DFT results

ScSbSeTe₂, 2D sheet, uniaxially strained by +0.5% along a shortest lattice vector by HSE06 hybrid DFT (remark: doubtful: the k-points may have missed a band edge, or a crossing of bands) → calculated band gap 1.28 eV
ordered CuIn₀.₅Al₀.₅Se₂ in P3̄m1, trigonal, [112̄0] axis strained uniaxially by +1.5% by DFT (PBE) → volume 25.2 Å³/atom
Ti₃AlC in Pm3̄m, cubic by r2SCAN meta-GGA → volume 14.5 Å³/atom
TiV₃O₆ in R3, rhombohedral, (0001) biaxial strain, ε = +1% by DFT (PBE) → density of states at the Fermi level 0.629 states/eV per atom, spin polarisation near the Fermi level 29.44 %, largest spin moment on one atom 1.603 μB
MnZnSb2O7 in C2 by SevenNet-0 (machine-learned potential) (remark: doubtful: the cell is unstable against strain in DFT) → shear modulus (Hill average) 23.62 GPa, Young's modulus (Hill average) 63.54 GPa, Poisson's ratio (Hill average) 0.345, longitudinal speed of sound in a polycrystal 4.565 km/s, transverse speed of sound in a polycrystal 2.220 km/s, elastic Debye temperature 301.2 K
WHfS2Te2 in P-6m2 by PBE+D3(BJ) → formation energy -0.66 eV/atom
Ga₂B₂N₃As in Pmm2, orthorhombic, at 1 gigapascals by DFT-LDA → mean electron effective mass 0.23 m_e
ordered Ga₀.₂₅Al₀.₇₅N in R3̄m, rhombohedral, (112̄0) biaxial strain, ε = -1.5% by DFT (PBE) → calculated band gap 2.95 eV; vs observed: Ga0.25Al0.75N (alloy, wurtzite, P63mc): band gap 5.25 eV (film, 300 K, deep-UV photoluminescence)
MgZn₅O₆ in P3̄m1, trigonal, under uniaxial strain of -3% in the [112̄0] direction, other dimensions fixed by DFT (PBEsol) → calculated smallest direct gap 1.119 eV
HfTi2N3 in I4/mmm, +1.5% biaxial strain in the (001) plane by PET-MAD-S 1.6 (machine-learned potential) → volume 10.6 Å³/atom
Ni₄Au₅Sn₃ in P3m1, trigonal by SevenNet-0 (machine-learned potential) (remark: doubtful: it relaxed to a cell whose proportions differ from the given one's by over 8%) → lowest optical phonon at the zone centre (negative if imaginary) 22.43 cm⁻¹
LaSb₂FeO₆ in R3, rhombohedral, at 2.5 gigapascals by DFT (PBE) → net magnetic moment 0.50 μB/atom
α-W₂C in P3̄m1, trigonal, +1.6% biaxial (0001) strain at constant perpendicular cell length by DFT (PBEsol) → density of states within about 0.2 eV of the Fermi level 0.468 states/eV per atom, mean Fermi velocity 6.792 10⁵ m/s, energy relative to the unstrained cell 13.49 meV/atom, mean in-plane stress, positive in tension 10.37 GPa
Ge₂Sb₂Se₂Te₃ in Cm, monoclinic, [100] axis strained uniaxially by +1.5% by WC (remark: doubtful: the gap is so narrow that the bands may be crossed or inverted) → calculated band gap 0.08 eV
In₂PI in R3m, rhombohedral by rev-vdW-DF2 → hole mass (harmonic mean over directions) 0.494 m_e
ordered W₀.₅Mo₀.₅S₂ in P3̄m1, trigonal, (0001) biaxial strain, ε = +0.5% by PBE+D3(BJ) → energy relative to the unstrained cell 0.680 meV/atom, mean in-plane stress, positive in tension 1.449 GPa
NiZnSe₂ in R3̄m, rhombohedral, (0001) biaxial strain, ε = -1.6% by DFT (PBE) → density of states within about 0.2 eV of the Fermi level 0.594 states/eV per atom, mean Fermi velocity 5.104 10⁵ m/s, energy relative to the unstrained cell 3.632 meV/atom, mean in-plane stress, positive in tension -2.176 GPa
famatinite Cu₃SbS₄ in I4̄2m, tetragonal, +2% biaxial (001) strain at constant perpendicular cell length by r2SCAN meta-GGA → calculated band gap 0.00 eV; vs observed: unstrained Cu3SbS4 (famatinite, I-42m): band gap 0.74 eV (298 K)
ordered BaHf₀.₇₅Zr₀.₂₅S₃ in P1̄, triclinic, [001] axis strained uniaxially by -1% by PET-OMat-S+D3(BJ) (machine-learned potential) → energy relative to the unstrained cell 0.820 meV/atom, uniaxial stress, positive in tension -1.110 GPa
In₂Ga₂N₃As in Pm, monoclinic by SCAN → volume 15.9 Å³/atom
Hf₃CN₂ in Cmcm, orthorhombic by vdW-DF-cx (remark: doubtful: it includes the strain energy of another functional's geometry) → formation energy -1.75 eV/atom
BaZrAl₄Ge₄ in P2/m, monoclinic, (001) biaxial strain, ε = -1.5% by DFT (PBEsol) → density of states within about 0.2 eV of the Fermi level 0.400 states/eV per atom
ordered Ga₀.₆₂₅Al₀.₃₇₅N in Cm, monoclinic by GLLB-SC → hole mass (harmonic mean over directions) 0.600 m_e
ordered Hf₀.₂₅Zr₀.₇₅N in Cmmm, orthorhombic, shear strain of +3.38% between the [100] and [001] directions by DFT (PBEsol) → density of states within about 0.2 eV of the Fermi level 0.330 states/eV per atom, energy relative to the unstrained cell 10.24 meV/atom, shear stress 8.307 GPa